First-principles data

Task: estimate the HSE06 result for hexagonal ordered W$_{0.5}$Mo$_{0.5}$Se$_2$ (P$\bar{6}$m2, no. 187).
Answer: theoretical largest energy gap near the Fermi level 1.276 eV and theoretical energy separation between the highest filled and lowest empty states 1.276 eV
When W0.5Mo0.5Se2 (monolayer, P63/mmc) is measured, the optical gap is 1.57 eV (monolayer, 300 K, photoluminescence).

Task: estimate the HSE06@PBE result for Ga2AlP2As (Cm).
Answer: theoretical largest energy gap near the Fermi level 2.233 eV and theoretical energy separation between the highest filled and lowest empty states 2.233 eV